According to PBEsol, HfTi4N5 (I4/mmm) has a B0 of 289 GPa.
According to PET-OMAD-S (machine-learned potential), tetragonal Cu₃Zr₄ (I4/mmm) has a B0 of 111 GPa.
According to r²SCAN, tetragonal MoBaO₄ (I4₁/a) (at a pressure of 16 GPa) has a B0 of 126 GPa. In the lab, MoBaO4 (scheelite, I41/a) shows a bulk modulus of 56 GPa (high-pressure synchrotron powder X-ray diffraction).
At the PET-MAD-S 1.6 (machine-learned potential) level, BaSbTe2F (P4/mmm) shows a B0 of 47 GPa.
According to SevenNet-l3i5 (machine-learned potential), tetragonal ordered Hf₃Zr₀.₅Ti₀.₅N (P4/mmm) has a B0 of 123 GPa.
According to HSE06, Nb5Pt (C2/m) has a B0 of 207 GPa.
At the PET-OMAD-S (machine-learned potential) level, Ag3Cd (Pm-3m) (on the lattice of Ag3In) shows a B0 of 87 GPa.
According to PET-OMat-S (machine-learned potential), tetragonal Sc₄Ge₂N (I4/mmm) has a B0 of 95 GPa.
At the PET-OMat-S (machine-learned potential) level, monoclinic Cd₃PCl₃ (Pm) (constrained to the Cd₃AsCl₃ lattice) shows a B0 of 17 GPa.
According to SevenNet-0 (machine-learned potential), CaCoPtSi2 (I-4m2) has a B0 of 120 GPa.
According to MACE-MPA-0 (machine-learned potential), hexagonal Cu₅Ta (P6̄2m) has a B0 of 160 GPa.
At the PET-MAD-S 1.6+D3(BJ) (machine-learned potential) level, In7GaSe4S4 (P3m1) shows a B0 of 32 GPa.
At the PET-MAD-S 1.6 (machine-learned potential) level, rhombohedral Zn₂HgBa (R3m) shows a B0 of 40 GPa.
At the PBEsol level, WRhNi2 (P4/mmm) shows a B0 of 283 GPa.
At the PET-MAD-S 1.6 (machine-learned potential) level, rhombohedral BiHf₂As (R3̄m) shows a B0 of 99 GPa.
According to PET-OMAD-S (machine-learned potential), hexagonal Zr₆SiSb₂ (P6̄2m) has a B0 of 108 GPa.
At the PBEsol level, Y3CuO (P4/mbm) shows a B0 of 88 GPa.
At the PBEsol level, orthorhombic ordered Hg₀.₇₅Mg₀.₂₅S (Amm2) shows a B0 of 59 GPa.
At the PET-OMat-S (machine-learned potential) level, tetragonal Al₅Cu₂Ni₂Co (P4mm) shows a B0 of 142 GPa.
According to PBEsol, TiCr2Ag9 (P4/mmm) has a B0 of 113 GPa.
According to PET-OMAD-S (machine-learned potential), tetragonal Sn₂In₆Ba (P4/mmm) (remark: doubtful: it relaxed to a cell whose proportions differ from the given one's by over 8%) has a B0 of 37 GPa.
At the SevenNet-l3i5 (machine-learned potential) level, rhombohedral Sc₂ZnO (R3̄m) (remark: doubtful: it relaxed to a cell whose proportions differ from the given one's by over 8%) shows a B0 of 150 GPa.
According to PBEsol, rhombohedral BiOF (R3̄m) has a B0 of 82 GPa.
At the MACE-MPA-0 (machine-learned potential) level, NaFeP (P4/nmm) shows a B0 of 43 GPa.